DFT results

Compound  Symmetry  System  measured  Theory  Remark  Result
CoPtNi2Al4  I4/mmm  neutral antisite platinum on the nickel sublattice, 32 atoms per supercell  -  DFT-LDA  -  density of states within about 0.4 eV of the Fermi level 0.550 states/eV per atom; spin polarisation near the Fermi level -1.25 %; net spin moment of the cell 0.373 μB; largest spin moment on one atom 0.097 μB
TiAu2  I4/mmm  -  -  WC  -  density of states within about 0.2 eV of the Fermi level 0.621 states/eV per atom; mean Fermi velocity 2.176 10⁵ m/s; spin polarisation near the Fermi level 34.94 %; largest spin moment on one atom 0.251 μB
Mg2Fe3P  R-3m  neutral iron-site vacancy, 24-atom simulation cell, with respect to the elemental phases  -  r2SCAN meta-GGA  not the ground state  formation energy 1.04 eV
chalcopyrite MgGeP2  -  -  MgGeP2 (sphalerite, F-43m): band gap = 2.0 eV  MS1  -  calculated widest gap near the Fermi level 1.933 eV; calculated gap between filled and empty levels 1.933 eV
CdHgZn2Te2Se2  Pm  -  -  DFT (PBEsol)  -  shear modulus (Hill average) 17.65 GPa; Young's modulus (Hill average) 47.35 GPa; highest zone-centre vibration of the computed cell 202.0 cm⁻¹; energy of mixing from CdHgZn2Te4 and CdHgZn2Se4 in the Pm structure 11.14 meV/atom; Poisson's ratio (Hill average) 0.342; longitudinal speed of sound in a polycrystal 3.407 km/s
Mg2ZnTe3  Cc  (010) surface, 13.4 Å slab  -  HSE06 hybrid DFT  -  electron affinity 3.20 eV
AuIn  -  (001) thin film, around 13 angstroms thick, outermost indium swapped out for tin  -  MVS  doubtful  density of states within about 0.2 eV of the Fermi level 0.388 states/eV per atom
Zr3NbPd2  P4/mmm  (101) surface, 12.7 Å slab  -  r2SCAN meta-GGA  -  density of states within about 0.2 eV of the Fermi level 1.069 states/eV per atom
L12 TaRh3  Pm-3m  -  volume = 14.38 Å³/atom (diffraction)  r2SCAN meta-GGA  -  volume 14.5 Å³/atom
Hf3Ru4Al  R-3m  Zr substituting for Hf (14-fold site), 1 in 12  -  PBEsol+DMFT  -  largest lasting moment of a d shell in the paramagnet 0.050 μB; largest instantaneous moment of a d shell 1.442 μB
CoSi  C2/m  -  CoSi (P213): formation enthalpy = -100 kJ/mol, or -0.52 eV/atom (298 K)  HSE06 hybrid DFT  doubtful: it includes the strain energy of another functional's geometry  formation energy -0.23 eV/atom
Nb3Zn  Pm-3n  neutral niobium-site vacancy, 32 atoms per supercell  -  r2SCAN meta-GGA  -  density of states within about 0.4 eV of the Fermi level 1.077 states/eV per atom
MgHg2S3  Cmc21  -  -  optPBE-vdW  -  formation energy -0.63 eV/atom
HgZnC4N4S4  P1  phosphorus atom occupying a sulfur lattice site, substituted fraction x = 1/8  -  HSE06 hybrid DFT  -  calculated gap between filled and empty levels 1.929 eV; net spin moment of the cell 1 μB; largest spin moment on one atom 0.366 μB
Ba4Y4SbAs3  Amm2  -  -  r2SCAN meta-GGA  -  density 5.314 g/cm³; mean distance to the nearest neighbour 3.224 Å; lattice constant a 6.696 Å; lattice constant b 6.692 Å; lattice constant c 17.46 Å; mean distance from As to its 4 nearest neighbours 3.068 Å
K2PbSn2Se4  C2/m  (010) surface, 4.2 Å slab  -  HSE06 hybrid DFT  -  mean distance to the nearest neighbour 2.687 Å; distance between the film's outermost nuclei 4.313 Å; shortest distance between two atoms 2.529 Å
Ti7Cu3Al4  P4mm  niobium atom occupying a titanium lattice site (site 3 of 7), 7.14% Nb-doped  -  DFT (PBEsol)  -  density of states within about 0.4 eV of the Fermi level 0.928 states/eV per atom
HfTaSe3Te  P3m1  iodine atom occupying a tellurium lattice site, substituted fraction x = 1/4  -  vdW-DF3-opt2  doubtful: it includes the strain energy of another functional's geometry  substitution energy -0.72 eV
PuPt2Si2  P4/nmm  (100) surface, 8.4 Å slab  -  DFT-LDA  not the ground state; doubtful: it includes the strain energy of another functional's geometry  surface energy 1.61 J/m2
Pt9Cu2Ga  P4/mmm  -  -  r2SCAN meta-GGA  -  density of states within about 0.4 eV of the Fermi level 0.769 states/eV per atom
LuPdAl  P31m  nickel atom occupying a palladium lattice site (6-fold site), substituted fraction x = 1/9  -  DFT (PBEsol)  -  substitution energy 0.67 eV
Al  P31m  neutral monovacancy (site 1 of 4), 54 atoms per supercell  -  mBEEF  -  density of states within about 0.4 eV of the Fermi level 0.431 states/eV per atom
Ca2LaCu4Si4  C2/m  manganese atom occupying a copper lattice site (3-fold site), substituted fraction x = 1/12  -  r2SCAN meta-GGA  -  substitution energy 0.72 eV
W5Mo7  P2/m  neutral molybdenum-site vacancy (site 2 of 4), 24-atom supercell, W-rich conditions  -  SCAN+rVV10  doubtful: it includes the strain energy of another functional's geometry  formation energy 3.57 eV
L12-ordered Au3Cu  -  aluminum atom occupying a gold lattice site, substituted fraction x = 1/24  -  r2SCAN meta-GGA  -  substitution energy -0.85 eV
TiNb3CN3  R3m  (11-20) surface, 4.6 Å film  -  r2SCAN meta-GGA  -  mean distance to the nearest neighbour 2.044 Å; distance between the film's outermost nuclei 3.237 Å; shortest distance between two atoms 1.981 Å
PtPdAgB  R3m  (11-20) surface, 4.6 Å film  -  HSE06 hybrid DFT  -  work function 4.49 eV
LaFe2Si  R-3m  -  -  PBEsol+SOC  -  net magnetic moment 0.68 μB/atom
SrTeO4  I41/a  neutral interstitial oxygen, 24 atoms per supercell  -  DFT (PBEsol)  -  calculated gap between filled and empty levels 0.848 eV
ZrCo3Si2  P6/mmm  Ge substituting for Si, 1 in 12  -  PET-OMAD-S (machine-learned potential)  -  substitution energy 0.95 eV
theta-Al2Cu  I4/mcm  magnesium atom occupying a copper lattice site, 12.5% Mg-doped  -  HSEsol  doubtful: the k-mesh, or the interpolation on it, may be too coarse  density of states within about 0.4 eV of the Fermi level 0.285 states/eV per atom
Sc10Sb3As3  P-62m  -  -  r2SCAN meta-GGA  -  density of states within about 0.4 eV of the Fermi level 0.745 states/eV per atom